compound; space group; case; method; remark; result; experimental value
Li3TaO4; I-43m; neutral Li vacancy, 32-atom cell; DD-r2SCANH; doubtful: the moment doesn't fit the electron count, so bands are partly filled on this k-mesh; "calculated widest gap near the Fermi level 5.635 eV; calculated gap between filled and empty levels 0.000 eV; net spin moment of the cell 0.750 μB; largest spin moment on one atom 0.222 μB"; undoped Li3TaO4 (alloy, Fm-3m): band gap 4.65 eV
ordered Ga0.8Al0.2P0.6As0.4; Cm, no. 8; neutral aluminum-on-arsenic antisite (next to 2 Al and 2 Ga), 30-atom supercell, referenced to the pure elements; r2SCAN+D3(BJ)-ATM; -; formation energy 3.7 eV; -
AsNb3P5Ta3; P1, no. 1; tantalum-site titanium (next to 4 As and 2 P), substituted fraction x = 1/12; DFT-HSE06; -; calculated gap between filled and empty levels 0.000 eV; -
ζ-N3Ti4(11-20); -; 7.4 Å slab; DFT-PBEsol; -; density of states within about 0.2 eV of the Fermi level 0.557 states/eV per atom; -
Ge6Ir7Sc4; Im-3m, no. 229; scandium-site tungsten, substituted fraction x = 1/8; DFT-r2SCAN; -; substitution energy 4.3 eV; -
Sc2In2GaN5; Immm; -; DFT-PBEsol; -; "shear modulus (Hill average) 116.4 GPa; Young's modulus (Hill average) 291.7 GPa; Poisson's ratio (Hill average) 0.253; longitudinal speed of sound in a polycrystal 7.260 km/s; transverse speed of sound in a polycrystal 4.177 km/s"; -
RuAl2; Fddd; Te substituting for Al, 1 in 32; DFT-r2SCAN; -; "net spin moment of the cell 1.012 μB; largest spin moment on one atom 0.191 μB"; -
Ag4MgY3; P4/mmm, no. 123; silver-site indium, substituted fraction x = 1/16; DFT (LDA); -; density of states within about 0.4 eV of the Fermi level 0.738 states/eV per atom; -